Computed values

Formula & Symmetry & Case & measured & Method & Remark & Calculated energy band gap [eV] \\
\hline
triclinic BaBiSe$_3$ & P$\bar{1}$ & - & BaBiSe3 (orthorhombic BaBiSe3 type, P212121): band gap = 0.9 eV (powder, 300 K, diffuse reflectance) & r²SCAN & - & 0.00 \\
rhombohedral Mg$_3$Al$_2$O$_6$ & R3m & - & - & GGA-PBEsol & - & 3.58 \\
rhombohedral GeSbTe$_3$ & R3m & biaxially strained by +4.5% in the (0001) plane & - & HSE06 & - & 0.00 \\
triclinic C$_{10}$H$_6$Cl$_6$N$_2$O$_2$ & P$\bar{1}$ & - & - & GW (G0W0@r2SCAN) & - & 4.93 \\
trigonal rubidium lithium molybdate (RbLiMoO$_4$) & P31c & biaxially strained by +1% in the (0001) plane & - & HSE06 & - & 6.20 \\
3R-Lu$_2$CCl$_2$ & - & external pressure of 2 GPa & - & TASK & - & 1.67 \\
cubic RhBiSe & P2$_1$3 & under biaxial strain of +3% in the (111) plane, other dimensions fixed & - & GGA-PBEsol & doubtful: the gap is so narrow that the bands may be crossed or inverted & 0.07 \\
triclinic C$_4$H$_{12}$F$_4$O$_2$S$_2$Ge$_2$ & P$\bar{1}$ & external pressure of 4.5 GPa & - & r2SCAN+rVV10 & - & 4.37 \\
LuF3 & P63/m & - & - & PBEsol+U & - & 7.77 \\
cubic V$_7$Cu & Im$\bar{3}$m & - & - & PBEsol+SOC & - & 0.00 \\
rhombohedral As$_4$Te$_2$S & R$\bar{3}$m & - & - & r2SCAN+D3(BJ)-ATM & - & 0.00 \\
tetragonal Nb$_5$Ge$_3$ & I4/mcm & under biaxial strain of +1% in the (100) plane, other dimensions fixed & unstrained Nb5Ge3 (I4/mcm): band gap = 0 eV (a metal, no gap) & HSE06 & - & 0.00 \\
monoclinic tin(II) oxalate (SnC$_2$O$_4$) & C2/c & under biaxial strain of -1.5% in the (001) plane, other dimensions fixed & - & HSE06 & - & 3.68 \\
monoclinic Ni$_3$CuSn$_3$ & Cm & - & - & LDA & - & 0.00 \\
V2CrTi & P4/mmm & - & - & HSE06 & - & 0.00 \\
tetragonal copper gallium telluride (CuGaTe$_2$) & P$\bar{4}$m2 & - & CuGaTe2 (chalcopyrite, I-42d): band gap = 1.23 eV & mBJ & - & 0.40 \\